Task: estimate the PBEsol+D3 result for In2CS [I-42d].
Answer: bulk modulus B_0 85 GPa

Q: What does r²SCAN give for MgSc2Se2Te2 [C2]?
A: The calculated band gap is 1.74 eV.

Q: What does HSE06 give for Sr2PdAl [R3m]?
A: The lowest zone-center optical phonon frequency (negative if imaginary) is 64.30 cm⁻¹.

Task: estimate the v2-sregTM result for NbRuO4 [Cmmm] (on the lattice of NbGeO4).
Answer: calculated band gap 0.00 eV

Task: estimate the HISS result for Fe2PtPdNi4 [P4/mmm].
Answer: calculated band gap 0.00 eV

Task: estimate the PBEsol result for Pb2Sn2MgS5 [R3m].
Answer: average volume per atom 23.3 Å^3/atom

Task: estimate the rVV10 result for C4H6N6O3 [C2/c] (at 2 GPa).
Answer: average volume per atom 8.6 Å^3/atom
Measurements on C4H6N6O3 (C2/c) at ambient pressure find a volume of 9.76 Å³/atom (100 K, diffraction).

Task: estimate the r²SCAN result for Lu2Pd3ZnSi4 [P-4m2] (remark: doubtful).
Answer: D(E) averaged from about 0.2 eV below to about 0.2 eV above E_F 0.293 states/eV per atom